When ordered AlP0.8Sb0.2 (I-4) is calculated with DFT-PBEsol, the V/N is 21.9 Å³/atom.
When La6In2Sb (P-62m) is calculated with DFT-PBEsol, the V/N is 32.0 Å³/atom.
When Ba2ScBiO6 (barium scandium bismuth oxide) (R-3) is calculated with DFT-r2SCAN (remark: doubtful), the V/N is 14.8 Å³/atom.
When MoB (molybdenum boride) (Pnma) is calculated with SCAN+rVV10, the V/N is 10.3 Å³/atom. Measurements on MoB (I41/amd) find a volume of 10.23 Å³/atom (diffraction).